First-principles data

We ran r²SCAN on a Bi atom occupying a W lattice site in a sheet of WSeTe (site fraction 1/12) and found that its a-axis length is 3.516 Å, its cell parameter along the b axis is 6.058 Å, its thickness d from the bottommost to the topmost atom is 3.834 Å, its average distance from the dopant site to its 6 nearest neighbors is 2.927 Å and its change in the in-plane area per atom is 4.757 %.

We ran r²SCAN on the (11-20) MoTaN2 surface (space group No. 156) (film thickness 6.1 Å) and found that its E_vac − EF is 3.75 eV.

When ordered ZnSe0.5S0.5 (space group No. 115) is calculated with PET-MAD-S 1.6 (machine-learned potential), the maximum zone-centre vibrational frequency of the computational cell is 295.5 cm⁻¹ and the formation energy referenced to the F-43m phases of ZnS and ZnSe is 10.94 meV/atom.

When cubic zirconium monocarbide is calculated with PBE, the density of states N(E) averaged over approximately EF ± 0.4 eV is 0.157 states/eV per atom.

When In substituting for W (site 1 of 3) in W3MoSe7Te (space group Cm) (1 in 6) is calculated with vdW-DF2 (remark: doubtful: it includes the strain energy of another functional's geometry), the substitution energy E_sub is 3.00 eV.

We ran revTPSS on a N atom occupying an O lattice site (next to 2 Ir and 1 Ti) in IrTiO4 (space group No. 65) (12.5% N-doped) and found that its density of states N(E) averaged over approximately EF ± 0.4 eV is 0.269 states/eV per atom.

We ran MACE-MPA-0 (machine-learned potential) on the (001) ZnMg2O3 surface (space group No. 71) (film thickness 9.1 Å) and found that its specific surface energy is 1.91 J m⁻².

We ran PBE on a neutral Sn antisite on the Nb site in SnNbS2 (space group No. 194) (simulation box of 32 atoms) and found that its average nearest-neighbor outward relaxation at the defect site is 0.109 Å and its maximum host-atom displacement Δr_max is 0.112 Å.

We ran rVV10 on a two-dimensional structure of alpha-germanium monosulfide (2-layer slab) and found that its conduction band minimum below the vacuum level is 3.54 eV. When GeS (Pnma) is measured, the electron affinity is 4.11 eV (photoemission ionisation energy minus band gap).

We ran PBEsol on the (110) Co2BeSi surface (space group No. 225) (film thickness 3.8 Å) and found that its specific surface energy is 2.79 J m⁻².

When SnZrHf2O8 (space group No. 8) is calculated with PBE, the VRH shear modulus G is 44.07 GPa, the Young's modulus (Voigt–Reuss–Hill average) is 121.6 GPa, the maximum zone-centre vibrational frequency of the computational cell is 734.2 cm⁻¹, the formation energy referenced to the C2/m phases of HfZrO4 and HfSnO4 is 3.367 meV/atom, the Poisson's ratio from the Hill-averaged bulk and shear moduli is 0.379 and the polycrystalline longitudinal sound velocity is 5.828 km s⁻¹.

When PbSrGeO4 (space group No. 19) is calculated with PBE, the a-axis length is 6.083 Å, the cell parameter along the b axis is 7.416 Å and the lattice parameter c is 10.09 Å.

We ran PBE on CdZrSb2 (space group P3m1) and found that its a-axis length is 4.736 Å and its lattice parameter c is 6.263 Å.

When the (10-10) facet of Cr2C (dichromium carbide) (space group No. 164) (film thickness 7.3 Å) is calculated with PBE (remark: doubtful: it includes the strain energy of another functional's geometry), the specific surface energy is 3.05 J m⁻².

We ran PBE on the (010) surface of PdNiGeSi (space group Pmc21) (11.9 Å film) and found that its specific surface energy is 1.52 J m⁻².

When ZnCdS2 (space group P-4m2) is calculated with PBEsol+D3(BJ), the θD from the mean sound velocity is 270.0 K.